r2SCAN run on GePN3 [P21, monoclinic] finished: average volume per atom = 11.9 Å³ per atom
r2SCAN run on MgCoNi [Amm2] finished: average volume per atom = 13.0 Å³ per atom
r2SCAN run on CrMnB3 [Cmcm, orthorhombic] finished: average volume per atom = 8.0 Å³ per atom
r2SCAN run on Fe6CoGe [P4/mmm, tetragonal] finished: average volume per atom = 11.8 Å³ per atom
LAK run on BeSiP2 [I-42d] finished: average volume per atom = 16.9 Å³ per atom
r2SCAN run on Ni2Nb8O15 [C2/c, monoclinic] finished: average volume per atom = 11.3 Å³ per atom
r2SCAN run on V7W2Mo2 [C2/m, monoclinic] finished: average volume per atom = 14.2 Å³ per atom
optB86b-vdW run on GeSiSe3 [C2/m] finished: average volume per atom = 24.9 Å³ per atom
PBEsol run on AlB2-type tantalum diboride [P6/mmm, hexagonal] finished: average volume per atom = 9.0 Å³ per atom [experiment: volume = 8.93 Å³/atom (diffraction)]
r2SCAN run on Fe7Al [Fm-3m] finished: average volume per atom = 12.2 Å³ per atom
r2SCAN run on Cr3B2 [P4/mbm, tetragonal], non-spin-polarized finished: average volume per atom = 8.8 Å³ per atom
r2SCAN+rVV10 run on tetragonal LaBiOS2 finished: average volume per atom = 22.7 Å³ per atom
r2SCAN+rVV10 run on ordered AgGaTe0.5S1.5 [C2, monoclinic] finished: average volume per atom = 23.1 Å³ per atom
r2SCANh run on Si2Se [Cmcm, orthorhombic] finished: average volume per atom = 23.6 Å³ per atom
r2SCAN+U+rVV10 run on LiVSi2O6 clinopyroxene [C2/c, monoclinic] finished: average volume per atom = 10.3 Å³ per atom [experiment: volume = 10.33 Å³/atom (diffraction)]
r2SCAN run on pyrite-type silicon diphosphide [Pa-3, cubic] finished: average volume per atom = 15.6 Å³ per atom [experiment: volume = 15.28 Å³/atom (diffraction)]
r2SCAN run on Li2Cd2O3 [R-3m, rhombohedral] finished: average volume per atom = 10.9 Å³ per atom
r2SCAN+rVV10 run on ordered CdSe0.75S0.25 [P-43m, cubic] finished: average volume per atom = 27.5 Å³ per atom
r2SCAN+rVV10 run on LiB6C [Amm2, orthorhombic] finished: average volume per atom = 7.4 Å³ per atom
r2SCAN+rVV10 run on Ag2SnTeS2 [Cmc21, orthorhombic] finished: average volume per atom = 26.7 Å³ per atom
r2SCAN run on BaRhSn [P21/c, monoclinic] finished: average volume per atom = 29.3 Å³ per atom
r2SCAN run on TiRu5Si4 [R-3m] finished: average volume per atom = 12.7 Å³ per atom
r2SCAN run on SrZn [Pnma, orthorhombic] finished: average volume per atom = 31.4 Å³ per atom
r2SCAN run on TaMn3 [P3m1, trigonal] finished: average volume per atom = 14.0 Å³ per atom